| formula | space group | case | theory | atomic volume [Å^3/atom] | observed |
|---|---|---|---|---|---|
| MgZn₂SeTe₂ | Cm | - | MACE-MPA-0 (machine-learned potential) | 29.2 | - |
| GeBi₂S₂Te₂ | R3m | - | rev-vdW-DF2 | 27.5 | - |
| Sr₂TiNbO₆ | Fm-3m | +0.5% uniaxial strain along [110] | PET-MAD-S 1.6 (machine-learned potential) | 12.6 | - |
| Ca₆SnGeO₂ | P4/mmm | - | SevenNet-l3i5 (machine-learned potential) | 22.1 | - |
| Pt₃Au | Pm-3m | - | PET-OMAD-S (machine-learned potential) | 15.5 | - |
| fluorite-type ScH₂ | - | +1% biaxial strain in the (001) plane | DFT (r2SCAN) | 9.2 | unstrained ScH2 (Fm-3m): volume 9.12 Å³/atom (diffraction) |
| Ta₆AsP₅ | P-62m | +2% uniaxial strain along [0001] | PET-OMat-S (machine-learned potential) | 16.2 | - |
| Cu₄TiS₄ | I-42m | -1.5% biaxial strain in the (001) plane | DFT (PBEsol) | 16.5 | - |
| Bi₂Se | P-3m1 | +3% biaxial strain in the (10-10) plane | PET-MAD-S 1.6 (machine-learned potential) | 32.9 | - |
| cubic BaSnO₃ | - | started as Pmmm | DFT (PBE) | 14.5 | volume 13.87 Å³/atom (diffraction) |
| HfTiC₂ | R-3m | -0.75% biaxial strain in the (0001) plane | DFT (PBE) | 11.3 | - |
| Al₂PSb | R3m | - | PET-OMAD-S (machine-learned potential) | 24.5 | - |